formula & symmetry & theory & calculated VBM–CBM gap [eV] & measured \\
\hline
tetragonal Ru$_2$TiNiAl$_4$ & #99 & AM05 & 0.00 & - \\
tetragonal TaNbWMo & #93 & DFT (r2SCAN) & 0.00 & - \\
Hf3TaN & Pm-3m & WC & 0.00 & - \\
cubic TmIn$_3$ & #221 & HISS & 0.00 & band gap = 0 eV (metallic, no gap) \\